Calculated properties

orthorhombic CrB (Cmcm, orthorhombic) | r2SCAN | bulk modulus 284 GPa; vs measured: bulk modulus = 269 GPa (powder, X-ray diffraction under hydrostatic compression)
CaSnTe2 (R-3m) | r2SCAN+rVV10 | bulk modulus 43 GPa
LiTmZrSe4 (P4122) | r2SCAN+rVV10 | bulk modulus 49 GPa
hexagonal ordered InTe<sub>0.5</sub>Se<sub>0.5</sub> (P-6m2, hexagonal) | r2SCAN+rVV10 | bulk modulus 25 GPa
tetragonal Pb<sub>2</sub>GeO<sub>4</sub> (P4<sub>2</sub>/mbc, tetragonal) | r2SCAN | bulk modulus 74 GPa
trigonal Pd<sub>3</sub>SiTe<sub>5</sub> (P31m, trigonal) | r2SCAN | bulk modulus 33 GPa
monoclinic K<sub>2</sub>SnCl<sub>3</sub>F (Cc, monoclinic) | r2SCAN | bulk modulus 18 GPa
two-layer pseudowollastonite (CaSiO<sub>3</sub>) | r2SCAN | bulk modulus 89 GPa; vs measured: bulk modulus = 76 GPa (single crystal, single-crystal XRD in diamond anvil cell to 13.6 GPa)